Computed values

SnY2Se4 (Pmm2) / r²SCAN+rVV10 / computed band-gap energy: 0.83 eV
beta-MgMoO4 (C2/m) / HSE06 hybrid DFT / computed band-gap energy: 5.20 eV [measured: band gap = 4.97 eV (single crystal, optical absorption edge)]
Ga2Mg2O5 (P-3m1) / r2SCAN meta-GGA / computed band-gap energy: 1.73 eV
Rb2ZnCr2Se4 (P42/nnm) / HSE06 hybrid DFT / computed band-gap energy: 0.37 eV
VFe5Ca4O14 (Pma2) / HSE06 hybrid DFT / computed band-gap energy: 3.12 eV
spinel titanium(IV) nitride / r2SCAN meta-GGA / computed band-gap energy: 0.51 eV [measured: Ti3N4 (phase not stated): optical gap = 0.93 eV]
SrCaHf2Ta4O12 (P21/m) / r²SCANh / computed band-gap energy: 0.17 eV
W9C (C2/m) / r2SCAN meta-GGA / computed band-gap energy: 0.00 eV
Cu2FeMg (Cm) / r2SCAN meta-GGA / computed band-gap energy: 0.00 eV
Zr2AlSb2 (Pmm2), no spin / r²SCAN+rVV10 / computed band-gap energy: 0.00 eV
TiTa3N6 (P-6m2) / r2SCAN meta-GGA / computed band-gap energy: 0.00 eV
Au4YP2F (P1) / r²SCAN+rVV10 / computed band-gap energy: 0.00 eV
Al2TeO6 (P42/mnm) / HSE06 hybrid DFT / computed band-gap energy: 4.41 eV
W4SrGe (P-6m2) / r2SCAN meta-GGA / computed band-gap energy: 0.00 eV
HgBH3Te (P31) / HSE06 with spin-orbit coupling / computed band-gap energy: 3.01 eV
BiZnCs (Cmcm) / r2SCAN meta-GGA / computed band-gap energy: 0.71 eV